DFT results

crystal	space group	case	functional	remark	result	experiment
CoGeSi	#216	-	DFT (PBEsol)	-	formation energy per atom -0.35 eV per atom	-
Cs2TeBr4I2	C2/m	-	PET-OMAD-S+D3(BJ) (machine-learned potential)	without LO-TO splitting	highest optical phonon frequency at Γ 198 cm^-1	-
Ga3Se2Te	#8	-1% equibiaxial strain in (001)	r2SCAN+D3(BJ)	-	unit-cell edge length a 16.43 Å; lattice constant b 3.833 Å; unit-cell edge length c 12.28 Å; D_calc 5.228 g/cm³; mean distance to the closest neighbouring atom 2.468 Å; shortest Te–neighbor distance in the first coordination shell 2.619 Å	-
O4SiTi	#216	+3% equibiaxial strain in (001)	rigid-ion Morse (force field)	-	E_strain 9.486 meV per atom; mean in-plane stress σ_∥ (positive = tensile) 2.517 GPa	-
Ta5NbCd3Ag	Amm2	-	PET-MAD-S 1.6 (machine-learned potential)	-	formation energy per atom 0.14 eV per atom	-
Sn2Ge3Si3	Cmm2	-	DFT-LDA	without LO-TO splitting	highest optical phonon frequency at Γ 438 cm^-1	-
Ga2AlBN4	R3m	-	r2SCAN0+SOC	-	calculated E_g^dir 5.391 eV	-
AlGaN3Sc	#107	at 8 gigapascals	r2SCAN meta-GGA	-	ΔV/V_0 -3.220 %	-
SiN2	Pa-3	-	r2SCAN meta-GGA	-	unit-cell edge length a 4.440 Å; D_calc 4.257 g/cm³; mean distance to the closest neighbouring atom 1.612 Å; shortest Si–neighbor distance in the first coordination shell 1.893 Å; first-shell Si bond distance (max.) 1.893 Å	a = 4.437 Å
Cd3Mg2S5	#166	-	r2SCAN meta-GGA	-	atomic volume 19.3 Å³/atom	-
AlInSrTe4	#125	-	DFT (PBEsol)	-	C13 13.40 GPa; C33 61.96 GPa; C44 13.69 GPa; Poisson's ratio (Hill) 0.254; longitudinal sound velocity v_l (polycrystalline) 2.938 km/s; shear sound speed (polycrystalline) 1.687 km/s	-
Al3Ir2RhRu3Ti3	#44	-	r2SCAN meta-GGA	-	average distance d_avg from Ir to the 8 nearest atoms 2.623 Å	-
Co3Nb2Ni3	#21	-	r2SCAN meta-GGA	-	D_calc 9.186 g/cm³; mean distance to the closest neighbouring atom 2.573 Å; unit-cell edge length a 5.169 Å; lattice constant b 7.290 Å; unit-cell edge length c 5.169 Å; average distance d_avg from Co to the 12 nearest atoms 2.581 Å	-
HfSc9Zr2	#71	-	r2SCAN+SOC	-	formation energy per atom 0.06 eV per atom	-
HgNb2Rh4Zn	#65	-	r2SCAN+SOC	-	electronic DOS in a window of about ±0.4 eV centered on the Fermi energy 0.397 states/eV per atom	-
Hf2ZrCN2	I4/mmm	-	r2SCAN-L	-	electronic DOS in a window of about ±0.2 eV centered on the Fermi energy 0.238 states/eV per atom	-
AgCl4In	#82	at 3 gigapascals	DFT (PBEsol)	-	atomic volume 24.2 Å³/atom	-
Br3Cs3CuFr	#38	-	vdW-DF2	doubtful	hole effective mass (harmonic mean over directions) 2.357 m_0	-
Sc2ZrAgCu2Al3	Amm2	-	PET-OMat-S (machine-learned potential)	-	atomic volume 17.6 Å³/atom	-
OSc6	#162	-	SevenNet-l3i5 (machine-learned potential)	-	atomic volume 20.3 Å³/atom	-
MoSi2-type AlAu2	-	-	PET-OMAD-S (machine-learned potential)	without LO-TO splitting	highest optical phonon frequency at Γ 194 cm^-1	-
HKO	#36	-	r2SCAN meta-GGA	without LO-TO splitting	highest optical phonon frequency at Γ 3580 cm^-1	-
In4Ga2As3Sb3	P3m1	+1% uniaxial strain along [1-100]	DFT-LDA	-	E_strain 0.615 meV per atom; stress along the uniaxial loading direction (positive for tension) 0.669 GPa	-
Hf2SSe5Sn	#156	-	HSE06+D3(BJ)	-	C13 12.65 GPa; C33 51.25 GPa; C44 14.55 GPa; Poisson's ratio (Hill) 0.224	-
ScNbGe	P4/nmm	-	r2SCAN meta-GGA	-	electronic DOS in a window of about ±0.2 eV centered on the Fermi energy 0.957 states/eV per atom; isotropically averaged Drude plasma energy 3.525 eV; bare in-plane plasma frequency ω_p,ab 3.579 eV; ħω_p,c 3.413 eV; ⟨ρλ⟩ (orientational average) 11.82 10⁻¹⁶ Ω m²; in-plane ρλ product 12.48 10⁻¹⁶ Ω m²	-
Rb4SSe	#166	-	DFT (PBEsol)	-	D_calc 3.156 g/cm³; mean distance to the closest neighbouring atom 3.346 Å; unit-cell edge length a 5.523 Å; unit-cell edge length c 27.06 Å; d_avg (Rb site to first-shell neighbours) 3.591 Å	-
BaLaP2Pd2	#164	at 3 gigapascals	HSEsol+SOC	-	electronic DOS in a window of about ±0.2 eV centered on the Fermi energy 0.206 states/eV per atom	-
AlMg3	#221	-	DFT (PBEsol)	-	electronic DOS in a window of about ±0.2 eV centered on the Fermi energy 0.409 states/eV per atom; isotropically averaged Drude plasma energy 8.042 eV; ⟨ρλ⟩ (orientational average) 8.666 10⁻¹⁶ Ω m²	-
GeLa2Ni8Si	#71	-	SevenNet-0 (machine-learned potential)	without LO-TO splitting	highest optical phonon frequency at Γ 317 cm^-1	-
Pt2Se3Te	#156	uniaxial strain ε = -2% along [1-100]	optPBE-vdW	-	atomic volume 23.0 Å³/atom	-
BaSSe3Sr5Te2	#8	-2.4% axial strain along [100] at fixed cross-section	SevenNet-0 (machine-learned potential)	without LO-TO splitting	highest optical phonon frequency at Γ 183 cm^-1	-
Ag4Au4S3Se	#8	-	optB86b-vdW	doubtful: it includes the strain energy of another functional's geometry	excess enthalpy over a mechanical mixture of P21/m AgAuS and P21/m AgAuSe 4.673 meV per atom	-